{"compound": "Th2N2Se", "space_group": "P-3m1", "system": "+2% uniaxial strain along [1-100]", "method": "PET-OMat-S (machine-learned potential)", "volume [Å³/atom]": 21}
{"compound": "BaSn2", "space_group": "No. 194", "experimental value": "BaSn2 (P-3m1): volume = 34.65 Å³/atom (293 K, diffraction)", "method": "r²SCAN", "volume [Å³/atom]": 36}
{"compound": "Sn3PbCl4I4", "space_group": "No. 1", "method": "rVV10", "remark": "doubtful: it relaxed to a cell whose proportions differ from the given one's by over 8%", "volume [Å³/atom]": 35}
{"compound": "MgZrN2", "space_group": "No. 166", "method": "PET-OMAD-S+D3(BJ) (machine-learned potential)", "volume [Å³/atom]": 11}
{"compound": "Ca2Rh3Zn", "space_group": "R-3m", "method": "GGA-PBEsol", "volume [Å³/atom]": 17}
{"compound": "Ti (titanium)", "space_group": "No. 191", "experimental value": "Ti (P63/mmc): volume = 17.66 Å³/atom (diffraction)", "method": "SG4", "volume [Å³/atom]": 17}
{"compound": "SrMg2H6", "space_group": "No. 123", "method": "r²SCAN", "volume [Å³/atom]": 13}
{"compound": "Ca2PdInN", "space_group": "No. 123", "method": "HSE", "volume [Å³/atom]": 20}
{"compound": "rock salt hafnium nitride", "system": "-0.8% uniaxial strain parallel to [111]", "experimental value": "unstrained HfN (Fm-3m): volume = 11.53 Å³/atom (diffraction)", "method": "vdW-DF3-opt1", "volume [Å³/atom]": 11}
{"compound": "HgAl4As4S", "space_group": "No. 160", "method": "r2SCAN+D3(BJ)", "volume [Å³/atom]": 23}
{"compound": "Mg3SnS4", "space_group": "No. 123", "method": "LDA", "volume [Å³/atom]": 19}
{"compound": "Sn2OFBr", "space_group": "No. 67", "method": "GGA-PBEsol", "volume [Å³/atom]": 20}
{"compound": "CuGaSe2 (copper gallium diselenide)", "space_group": "No. 115", "experimental value": "CuGaSe2 (I-42d): volume = 21.76 Å³/atom (293 K, diffraction)", "method": "GGA-PBEsol", "volume [Å³/atom]": 21}
{"compound": "ordered Ti2In0.5Ga0.5", "space_group": "No. 12", "method": "GGA-PBEsol", "volume [Å³/atom]": 17}
{"compound": "ZrV2Mo3", "space_group": "P2/m", "method": "HISS", "volume [Å³/atom]": 16}
{"compound": "NiAs-type scandium monotelluride", "method": "HSE", "volume [Å³/atom]": 25}
{"compound": "Ga2AlN3", "space_group": "Imm2", "system": "-1% biaxial strain in the (001) plane", "method": "mBEEF", "volume [Å³/atom]": 11}
{"compound": "ordered Mg0.5Cd0.25Zn0.25O", "space_group": "No. 166", "method": "r²SCAN", "volume [Å³/atom]": 10}
{"compound": "Mg2CoZn2Cu", "space_group": "C2/m", "method": "GGA-PBEsol", "volume [Å³/atom]": 14}
{"compound": "InGaSe2Te", "space_group": "No. 8", "method": "PET-OMat-S+D3(BJ) (machine-learned potential)", "volume [Å³/atom]": 27}
{"compound": "Li2PtAl", "space_group": "F-43m", "experimental value": "volume = 13.47 Å³/atom (diffraction)", "method": "r²SCAN", "volume [Å³/atom]": 14}
{"compound": "ordered Ga0.75Al0.25P", "space_group": "No. 6", "method": "GGA-PBEsol", "volume [Å³/atom]": 20}
{"compound": "AgCu2AsSe4", "space_group": "No. 121", "method": "r²SCAN", "volume [Å³/atom]": 23}
{"compound": "V3C4", "space_group": "No. 71", "method": "GGA-PBEsol", "volume [Å³/atom]": 8}
{"compound": "Ag2Sb2SeS5", "space_group": "Cm", "method": "GGA-PBEsol", "volume [Å³/atom]": 21}
{"compound": "WPtCd", "space_group": "No. 129", "method": "GGA-PBEsol", "volume [Å³/atom]": 17}
{"compound": "MnP-type vanadium monosulfide", "experimental value": "volume = 14.11 Å³/atom (diffraction)", "method": "GGA-PBEsol", "volume [Å³/atom]": 13}
{"compound": "BaGaAlTe4", "space_group": "P4/nbm", "method": "r²SCAN", "volume [Å³/atom]": 36}
{"compound": "wurtzite aluminum antimonide", "system": "under biaxial strain of -2.25% in the (0001) plane", "experimental value": "unstrained AlSb (F-43m): volume = 28.86 Å³/atom (diffraction)", "method": "LDA", "volume [Å³/atom]": 27}
{"compound": "SiGe", "space_group": "P-6m2", "method": "GFN1-xTB (tight binding)", "volume [Å³/atom]": 23}
{"compound": "GaAl3As3Bi", "space_group": "Pmm2", "method": "GFN1-xTB (tight binding)", "volume [Å³/atom]": 26}
{"compound": "BaCa2S3", "space_group": "Immm", "method": "GGA-PBEsol", "volume [Å³/atom]": 26}